cubic LaYGaZn (space group #216) | PET-OMAD-S (machine-learned potential) | G_Hill: 25.53 GPa | Hill-averaged Young's modulus: 67.04 GPa | single-crystal elastic constant C11: 76.68 GPa | single-crystal elastic constant C12: 51.39 GPa | single-crystal elastic constant C44: 40.71 GPa | ν_VRH: 0.313
CuAu-ordered CuAlSe2 | PET-OMAD-S (machine-learned potential) | G_Hill: 26.30 GPa | Hill-averaged Young's modulus: 70.22 GPa | single-crystal elastic constant C11: 116.7 GPa | single-crystal elastic constant C12: 38.32 GPa | single-crystal elastic constant C13: 59.27 GPa | single-crystal elastic constant C33: 91.76 GPa
KBaAs (space group F-43m) | PBEsol+D3(BJ) | G_Hill: 11.49 GPa | Hill-averaged Young's modulus: 30.18 GPa | single-crystal elastic constant C11: 47.62 GPa | single-crystal elastic constant C12: 16.54 GPa | single-crystal elastic constant C44: 9.38 GPa
monoclinic SnPb5S2Se4 (space group #12) | PBEsol | G_Hill: 30.86 GPa | Hill-averaged Young's modulus: 78.17 GPa | highest Γ-point phonon frequency of the simulation cell: 188.2 cm⁻¹ | ν_VRH: 0.267 | isotropic aggregate V_P: 3.521 km/s | aggregate shear-wave velocity V_S: 1.986 km/s
monoclinic Cu2HgSnSTe2Se (space group #8) | PET-OMat-S (machine-learned potential) | G_Hill: 18.60 GPa | Hill-averaged Young's modulus: 49.49 GPa | ν_VRH: 0.330 | isotropic aggregate V_P: 3.445 km/s | aggregate shear-wave velocity V_S: 1.735 km/s | Debye temperature from elastic wave velocities: 192.4 K
monoclinic CaY3Pt4Mg2 (space group #5) | PET-OMAD-S (machine-learned potential) | G_Hill: 34.66 GPa | Hill-averaged Young's modulus: 92.56 GPa | ν_VRH: 0.335 | isotropic aggregate V_P: 3.951 km/s | aggregate shear-wave velocity V_S: 1.967 km/s | Debye temperature from elastic wave velocities: 238.0 K
BaSrAsI (space group R3m) | PET-OMat-S (machine-learned potential) | G_Hill: 14.04 GPa | Hill-averaged Young's modulus: 35.11 GPa | single-crystal elastic constant C11: 46.59 GPa | single-crystal elastic constant C12: 13.40 GPa | single-crystal elastic constant C13: 14.23 GPa | single-crystal elastic constant C33: 35.69 GPa
monoclinic Sr2RuZnO6 (space group #12) | MACE-MPA-0 (machine-learned potential) | G_Hill: 32.47 GPa | Hill-averaged Young's modulus: 89.62 GPa | ν_VRH: 0.380 | isotropic aggregate V_P: 5.436 km/s | aggregate shear-wave velocity V_S: 2.391 km/s | Debye temperature from elastic wave velocities: 343.6 K
hexagonal MoRhNi (space group #194) | HSE06 (remark: doubtful) | G_Hill: 82.83 GPa | Hill-averaged Young's modulus: 225.1 GPa | single-crystal elastic constant C11: 390.6 GPa | single-crystal elastic constant C12: 257.0 GPa | single-crystal elastic constant C13: 145.9 GPa | single-crystal elastic constant C33: 512.1 GPa
BaCuBSe3 (space group C2/m) | MACE-MPA-0 (machine-learned potential) | G_Hill: 9.16 GPa | Hill-averaged Young's modulus: 24.33 GPa | ν_VRH: 0.329 | isotropic aggregate V_P: 2.750 km/s | aggregate shear-wave velocity V_S: 1.389 km/s | Debye temperature from elastic wave velocities: 156.2 K
monoclinic ordered Ba0.2Sr0.4Ca0.4O (space group #12) | rigid-ion Morse (force field) | G_Hill: 44.75 GPa | Hill-averaged Young's modulus: 113.7 GPa | highest Γ-point phonon frequency of the simulation cell: 492.2 cm⁻¹ | E_mix (ref. BaSr4O5 and BaCa4O5, both C2/m): 13.97 meV atom⁻¹ | ν_VRH: 0.270 | isotropic aggregate V_P: 5.422 km/s
rhombohedral Ir3Cu (space group #166) | MACE-MPA-0 (machine-learned potential) | G_Hill: 140.1 GPa | Hill-averaged Young's modulus: 366.1 GPa | single-crystal elastic constant C11: 593.9 GPa | single-crystal elastic constant C12: 229.6 GPa | single-crystal elastic constant C13: 183.8 GPa | single-crystal elastic constant C33: 483.0 GPa
ScNi2P2 (space group P-3m1) | PET-OMat-S (machine-learned potential) | G_Hill: 53.11 GPa | Hill-averaged Young's modulus: 140.6 GPa | single-crystal elastic constant C11: 206.9 GPa | single-crystal elastic constant C12: 95.42 GPa | single-crystal elastic constant C13: 94.10 GPa | single-crystal elastic constant C33: 214.3 GPa
hexagonal Ti3Co2Cu3 (space group #189) | EAM (force field) | G_Hill: 31.69 GPa | Hill-averaged Young's modulus: 86.00 GPa | single-crystal elastic constant C11: 118.6 GPa | single-crystal elastic constant C12: 84.63 GPa | single-crystal elastic constant C13: 90.39 GPa | single-crystal elastic constant C33: 140.3 GPa
trigonal ordered Cd0.75Hg0.25S0.25Te0.75 (space group #156) | PET-MAD-S 1.6+D3(BJ) (machine-learned potential) | G_Hill: 9.97 GPa | Hill-averaged Young's modulus: 27.81 GPa | single-crystal elastic constant C11: 59.18 GPa | single-crystal elastic constant C12: 37.92 GPa | single-crystal elastic constant C13: 32.44 GPa | single-crystal elastic constant C33: 74.01 GPa
CdZn3S2Se2 (space group P3m1) | Stillinger-Weber (force field) | G_Hill: 33.43 GPa | Hill-averaged Young's modulus: 87.00 GPa | single-crystal elastic constant C11: 119.0 GPa | single-crystal elastic constant C12: 49.36 GPa | single-crystal elastic constant C13: 48.47 GPa | single-crystal elastic constant C33: 126.6 GPa
hexagonal HfCuSn (space group #187) | SevenNet-l3i5 (machine-learned potential) | G_Hill: 34.70 GPa | Hill-averaged Young's modulus: 94.73 GPa | single-crystal elastic constant C11: 176.3 GPa | single-crystal elastic constant C12: 110.2 GPa | single-crystal elastic constant C13: 99.73 GPa | single-crystal elastic constant C33: 117.9 GPa
tetragonal ZrVCu2Ge4 (space group #99) | PET-OMAD-S (machine-learned potential) | G_Hill: 69.72 GPa | Hill-averaged Young's modulus: 177.0 GPa | single-crystal elastic constant C11: 200.9 GPa | single-crystal elastic constant C12: 110.5 GPa | single-crystal elastic constant C13: 88.09 GPa | single-crystal elastic constant C33: 181.4 GPa
tetragonal ordered LiI0.25Cl0.25Br0.5 (space group #82) | PBEsol | G_Hill: 6.24 GPa | Hill-averaged Young's modulus: 17.00 GPa | highest Γ-point phonon frequency of the simulation cell: 369.5 cm⁻¹ | E_mix (ref. Li2ClBr and Li2IBr, both I-42d): 6.414 meV atom⁻¹ | ν_VRH: 0.362 | isotropic aggregate V_P: 3.150 km/s
tetragonal Ti3Al (space group #139) | PET-OMAD-S (machine-learned potential) | G_Hill: 54.29 GPa | Hill-averaged Young's modulus: 139.1 GPa | relative energy E_rel (reference: P63/mmc structure): 24.39 meV atom⁻¹ | ν_VRH: 0.281 | isotropic aggregate V_P: 6.386 km/s | aggregate shear-wave velocity V_S: 3.525 km/s; vs measured: Ti3Al (P63/mmc): shear modulus = 59 GPa, Young's modulus = 145 GPa (polycrystal, 298 K, stoichiometric binary), Poisson's ratio = 0.31 (polycrystal, 298 K)
cubic AlNbO4 (space group #216) | PBEsol+U | G_Hill: 20.56 GPa | Hill-averaged Young's modulus: 57.52 GPa | single-crystal elastic constant C11: 112.7 GPa | single-crystal elastic constant C12: 86.40 GPa | single-crystal elastic constant C44: 27.71 GPa
CuBTeSe (space group Cc) | SevenNet-l3i5 (machine-learned potential) | G_Hill: 27.19 GPa | Hill-averaged Young's modulus: 70.85 GPa | ν_VRH: 0.303 | isotropic aggregate V_P: 4.004 km/s | aggregate shear-wave velocity V_S: 2.129 km/s | Debye temperature from elastic wave velocities: 263.4 K
monoclinic ordered Si0.25Sn0.75O2 (space group #12) | PBEsol | G_Hill: 105.3 GPa | Hill-averaged Young's modulus: 269.9 GPa | ν_VRH: 0.282 | isotropic aggregate V_P: 7.332 km/s | aggregate shear-wave velocity V_S: 4.043 km/s
monoclinic MgAgInTe3 (space group #8) | PBEsol | G_Hill: 12.67 GPa | Hill-averaged Young's modulus: 34.44 GPa | ν_VRH: 0.359 | isotropic aggregate V_P: 3.312 km/s | aggregate shear-wave velocity V_S: 1.553 km/s